Computed values

compound  symmetry  case  theory  remark  result  experiment
barium gold tin sulfide (BaAu2SnS4)  I222  Cl(S), 1 in 16  TM  doubtful: it includes the strain energy of another functional's geometry  substitution energy 0.41 eV  -
ZrCo2BSi  I4mm  Ga substituting for B, 1 in 5  r2SCAN+SOC  doubtful: it includes the strain energy of another functional's geometry  substitution energy 1.13 eV  -
Fe  P6/mmm  -  r2SCAN-L  doubtful: it relaxed to a cell whose proportions differ from the given one's by over 8%  volume 12.1 Å³ per atom  Fe (Im-3m): volume 11.64 Å³/atom (10 K, diffraction)
titanium tungsten aluminum carbide (Ti3WAl2C2)  P3m1  neutral Al(C) (next to 6 Ti), 32-atom cell, from the pure elements  PET-OMAD-S (machine-learned potential)  -  formation energy 6.19 eV  -